Computed values

* wurtzite cadmium(II) selenide, structure from r2SCAN with the rVV10 vdW correction: CAM-B3LYP calculated smallest direct gap 3.92 eV [lab value: band gap 1.74 eV (α, 298 K)]
* tetragonal bismuthyl iodide (space group P4/nmm): BLYP (remark: it relaxed far from the starting structure; without LO-TO splitting) top zone-centre optical mode 434 1/cm
* cadmium telluromolybdate (space group P-42_1m), structure from r2SCAN with the rVV10 vdW correction: G₀W₀@HSE06 calculated smallest direct gap 5.38 eV [lab value: band gap 3.59 eV (tetragonal)]
* spinel MnFe2O4 (space group Fd-3m): PBE+D3 (remark: D3 may have made this false) isotropic shear modulus 48.5 GPa, polycrystalline elastic modulus E 132 GPa, Poisson's ratio (polycrystalline average) 0.360, c11 200 GPa, c12 136 GPa, c13 136 GPa
* indium orthovanadate (space group Cmcm): MS2 bulk modulus B0 84 GPa [lab value: bulk modulus 69 GPa (CrVO4-type)]
* SrHI3O9 (space group P21/c), on the r2SCAN structure: G₀W₀@r2SCAN calculated energy band gap 5.35 eV
* MgAl2O4 spinel (space group Fd-3m): PBEsol a-axis lattice constant 8.106 Å [lab value: a = 8.08 Å (spinel, 299 K, X-ray diffraction)]
* C15 LaPt2: PBE formation energy from the elements -1.07 eV per atom
* trizinc diarsenide (space group P4_2/nmc): PBE0 formation energy from the elements -0.24 eV per atom [lab value: formation enthalpy -136 kJ/mol, or -0.282 eV/atom]
* gamma-cuprous bromide: r2SCAN bulk modulus B0 50 GPa [lab value: bulk modulus 38.7 GPa]
* calcium boride (space group Pm-3m): r2SCAN bulk modulus B0 155 GPa [lab value: bulk modulus 170 GPa (powder, synchrotron XRD in a diamond anvil cell at room temperature)]
* hexagonal iron monogermanide (space group P6/mmm): BLYP a-axis lattice constant 5.045 Å, length of lattice vector c 4.145 Å [lab value: a = 4.983, c = 4.049 Å (B35 (CoSn-type) kagome, above CDW transition, single crystal, 150 K, synchrotron single-crystal XRD)]
* gadolinium hexaboride (space group Pm-3m): B3LYP formation energy from the elements -0.47 eV per atom
* calcite-type cobalt(II) carbonate: r2SCAN+D3 (remark: D3 may have made this false) spin moment per Co atom 2.58 Bohr magnetons
* Ag2O2Pd (space group Immm): r2SCAN+D3 formation energy from the elements -0.32 eV per atom
* Mn15Si26 (space group I-42d): optB86b-vdW cell volume per atom 11.9 Å³/atom [lab value: volume 12.18 Å³/atom (diffraction)]
* dipotassium telluride (space group Fm-3m): optB88-vdW cell volume per atom 44.6 Å³/atom [lab value: volume 45.15 Å³/atom (diffraction)]
* tetragonal scheelite bismuth orthovanadate: r2SCAN energy required to separate the solid into free neutral atoms 5.17 eV per atom
* wurtzite GaN (space group P63mc): revPBE+D3 cell volume per atom 11.5 Å³/atom [lab value: volume 11.52 Å³/atom (diffraction)]
* BiO12Pb3V3 (space group Cc): B3LYP formation energy from the elements -2.15 eV per atom
* tetragonal sodium tetrathioantimonate: BEEF-vdW formation energy from the elements -0.82 eV per atom
* trinickel tellurate (space group R3), structure optimized with r2SCAN+U: B3LYP calculated energy band gap 3.54 eV [lab value: band gap 2.6 eV (single crystal, optical transmittance)]
* zircon-type yttrium vanadate, r2SCAN-optimized structure: B3LYP calculated energy band gap 4.78 eV [lab value: band gap 3.7 eV (host lattice of activated phosphor)]
* cobalt(II) orthosilicate (space group Pnma): B3LYP formation energy from the elements -2.15 eV per atom [lab value: formation enthalpy -336.2 kcal/mol (298 K)]